Simulation summary

PET-OMat-S (machine-learned potential) gives trigonal MoSiC2 (space group P3m1) a volume of 12 Å³ per atom.
PBE gives monoclinic Ni3PdGe2Si2 (space group Pm) ([100] axis strained uniaxially by -2%) a volume of 14 Å³ per atom.
PBEsol gives trigonal Ga2NAs (space group P3m1) (+2.4% biaxial strain parallel to (0001)) a volume of 17 Å³ per atom.
PBE predicts that MgCuO2 (space group P-6m2) has a volume of 11 Å³ per atom.
PBEsol gives K2HgO2 (space group I4/mmm) (-3% biaxial strain in the (110) plane) a volume of 20 Å³ per atom. Experiment gives unstrained K2HgO2 (I4/mmm) a volume of 21.47 Å³/atom (diffraction).
PBEsol predicts that rhombohedral Sn2NaAs2 (space group R-3m) (at 2 GPa) has a volume of 24 Å³ per atom. When Sn2NaAs2 (R-3m) at ambient pressure is measured, the volume is 25.55 Å³/atom (diffraction).
vdW-DF-cx predicts that monoclinic HfSiO4 (space group C2) (at 4 GPa) has a volume of 13 Å³ per atom. In experiments on HfSiO4 (I41/amd) at ambient pressure, the volume is 10.73 Å³/atom (diffraction).
MACE-MPA-0+D3(BJ) (machine-learned potential) gives rhombohedral InSc3YN5 (space group R3m) a volume of 12 Å³ per atom.
PBEsol gives Fe5Co3 (space group C2/m) a volume of 11 Å³ per atom.
MACE-MPA-0 (machine-learned potential) predicts that trigonal ZnCdSe2 (space group P3m1) has a volume of 27 Å³ per atom.
PBEsol gives monoclinic TaTiC2 (space group P2/m) ([001] axis strained uniaxially by +0.75%) a volume of 10 Å³ per atom.
PBE gives fluorite-type SrCl2 a volume of 29 Å³ per atom. Experiment gives it a volume of 28.30 Å³/atom (diffraction).
PET-MAD-S 1.6 (machine-learned potential) gives tetragonal TiWO4 (space group I-4m2) (-2% biaxial strain parallel to (001)) a volume of 11 Å³ per atom.
MACE-MPA-0 (machine-learned potential) predicts that NbTi2Mo3N6 (space group P3m1) (at 5 GPa) has a volume of 10 Å³ per atom.
SevenNet-0 (machine-learned potential) predicts that Sr3HfRuO7 (space group I4mm) has a volume of 14 Å³ per atom.
PET-OMAD-S (machine-learned potential) predicts that stannite Cu2HgSiTe4 (space group I-42m) has a volume of 28 Å³ per atom.